Within r²SCAN+rVV10, monoclinic ErCl3 (C2/m) is found to have an elastic stiffness constant C44 of 5.1 GPa, an elastic stiffness constant C55 of 5.2 GPa, an elastic stiffness constant C66 of 7.2 GPa, an elastic stiffness constant C15 of -0.1 GPa, an elastic stiffness constant C25 of -0.8 GPa and an elastic stiffness constant C35 of -0.6 GPa.
Rb5AgPoO2 (P4/mmm) was studied in r²SCAN+SOC, where its spin splitting of the valence band equals 0.00 meV, its valence-band spin-splitting coefficient α equals 0.00 eV Å, its conduction-band spin splitting equals 0.00 meV and its conduction-band spin-splitting coefficient α equals 0.00 eV Å.
Within r²SCAN+rVV10, Cs2HBr (R3m) is found to have an energy above hull (E_hull) of 51 meV/atom, a cohesive energy of 2.47 eV atom⁻¹ and a mass density of 3.75 g/cc.
orthorhombic YbY2RhPd2Pb3 (Amm2) was studied in r2SCAN, where its net magnetic moment μ equals 0.00 μB per atom.
Within r²SCAN+rVV10, In2Bi (I4/mmm) is found to have a size of the Bi NMR quadrupolar coupling C_Q of 198 MHz and a frequency of the uppermost Bi NQR line of 32.9 MHz.
hexagonal Zr3CoIr2Al3 (P-62m) was studied in r2SCAN, where its ΔE_f equals -0.83 eV atom⁻¹.
trigonal Pb2Bi2Se2S3 (P-3m1) was studied in r²SCAN+rVV10, where its energy separation ΔE to the next valence band equals 0.43 eV.
rhombohedral ScAu4ZnAl2 (R-3m) was studied in r2SCAN, where its principal EFG component V_zz at the Sc site equals -0.22 ×10²¹ V/m², its η_Q(Sc) equals 0.00, its size of the Sc NMR quadrupolar coupling C_Q equals 1.19 MHz, its frequency of the uppermost Sc NQR line equals 0.256 MHz, its principal EFG component V_zz at the Zn site equals 1.30 ×10²¹ V/m² and its η_Q(Zn) equals 0.00.
Within r2SCAN, orthorhombic ScHfSi2 (Amm2) is found to have a n(Sc 3d) per atom summed over filled states of 2.0, a DOS-weighted average of E − E_F over occupied Sc 3d states of -2.00 eV, a n(Hf 5d) per atom summed over filled states of 3.3, a DOS-weighted average of E − E_F over occupied Hf 5d states of -2.45 eV, a n(Si 3p) per atom summed over filled states of 3.0 and a DOS-weighted average of E − E_F over occupied Si 3p states of -3.67 eV.
Within r²SCAN+rVV10, orthorhombic Na2S·5H2O (Cmcm) is found to have an elastic stiffness constant C11 of 54.4 GPa, an elastic stiffness constant C12 of 22.4 GPa, an elastic stiffness constant C13 of 23.2 GPa, an elastic stiffness constant C22 of 47.1 GPa, an elastic stiffness constant C23 of 16.6 GPa and an elastic stiffness constant C33 of 59.1 GPa.
Within r2SCAN, Nb6RuPt (Pm-3) is found to have a ħω_p of 3.77 eV, a Fermi velocity v_F (rms) of 4.07 ×10⁵ m/s and a ρ_0λ product of 15.5 ×10⁻¹⁶ Ω m².
tetragonal Y2Pd4AlSn3 (P-4m2) was studied in r2SCAN, where its ħω_p equals 4.78 eV, its Fermi velocity v_F (rms) equals 6.17 ×10⁵ m/s, its ρ_0λ product equals 13.8 ×10⁻¹⁶ Ω m², its ħω_p,min equals 3.89 eV, its maximum plasma energy ħω_p equals 5.17 eV and its best-axis ρλ equals 11.8 ×10⁻¹⁶ Ω m².
Within r²SCAN+U, HfVF6 (C2/m) is found to have a volume per atom of 16.5 A^3/atom. In the lab, HfVF6 (Fm-3m) shows a volume of 16.25 Å³/atom (diffraction).
rhombohedral Na4YNp3Se8 (R-3m) was studied in r²SCAN+rVV10, where its electron DOS mass m_de equals 0.63 m_e, its effective conduction band density of states (300 K) equals 1.3e+19 cm^-3, its spacing of the two lowest conduction bands in the spin channel of the CBM equals 0.01 eV, its opposite-spin CB edge relative to the overall CB minimum equals 0.42 eV, its hole mass equals 1.3 m_e and its m_h* (DOS) equals 2.1 m_e.
Within r²SCAN+rVV10, rhombohedral NaCmSe2 (R-3m) is found to have an energy above hull (E_hull) of 0.0 meV/atom, a cohesive energy of 4.55 eV atom⁻¹, a mass density of 6.79 g/cc, a total magnetic moment of 0.00 μB per formula unit and a ΔH_f (incl. SOC) of -1.862 eV atom⁻¹.
Within r2SCAN, trigonal La6InGe2S14 (P3) is found to have a n(Ge 4s) per atom summed over filled states of 1.3, a DOS-weighted average of E − E_F over occupied Ge 4s states of -10.92 eV, a n(Ge 4p) per atom summed over filled states of 2.1, a n(S 3p) per atom summed over filled states of 4.6 and a DOS-weighted average of E − E_F over occupied S 3p states of -4.17 eV.